Calculated properties

| compound | symmetry | case | theory | remark | result | expt. |
|---|---|---|---|---|---|---|
| M'-YTaO4 | P2/c | - | revPBE0 | - | calculated maximum gap around the Fermi energy 6.469 eV; calculated E$_{gap}$ (HOMO-LUMO) 6.469 eV | optical gap 5.1 eV (at an unstated temperature, from absorption and luminescence, on a powder) |
| galena (lead(II) sulfide) | Fm$\bar{3}$m, cubic | - | TPSS | - | calculated maximum gap around the Fermi energy 0.452 eV; calculated E$_{gap}$ (HOMO-LUMO) 0.452 eV | band gap 0.41 eV (direct) |
| MgGeP2 | I-42d | - | HSE12 | - | calculated maximum gap around the Fermi energy 2.335 eV; calculated E$_{gap}$ (HOMO-LUMO) 2.335 eV | MgGeP2 (sphalerite, F-43m): band gap 2.0 eV |
| NaBa$_{3}$RuO$_{6}$ | R$\bar{3}$c, rhombohedral | potassium on the barium site, 1 of 12 replaced | r²SCAN | not the ground state | calculated maximum gap around the Fermi energy 1.055 eV; calculated E$_{gap}$ (HOMO-LUMO) 0.000 eV | - |
| Rb$_{3}$FeO$_{3}$ | C2/m, monoclinic | - | HSE | - | calculated maximum gap around the Fermi energy 3.431 eV; calculated E$_{gap}$ (HOMO-LUMO) 3.431 eV; largest on-site spin moment 3.848 μB | - |
| BaTiF$_{5}$ | C2/c, monoclinic | neutral vacant fluorine site (site 1 of 3), 42-atom host supercell | HSE | - | calculated maximum gap around the Fermi energy 4.535 eV; calculated E$_{gap}$ (HOMO-LUMO) 1.927 eV; net spin magnetization integrated over the cell 7 μB; largest on-site spin moment 1.083 μB | - |
| Pb$_{8}$S$_{5}$Se$_{3}$ | P2/m, monoclinic | - | HSE | - | calculated maximum gap around the Fermi energy 0.843 eV; calculated E$_{gap}$ (HOMO-LUMO) 0.843 eV | - |
| Ba$_{2}$OTe | P4/nmm, tetragonal | - | DD-PBE0 | - | calculated maximum gap around the Fermi energy 2.919 eV; calculated E$_{gap}$ (HOMO-LUMO) 2.919 eV | optical gap 3.0 eV (approximate value) |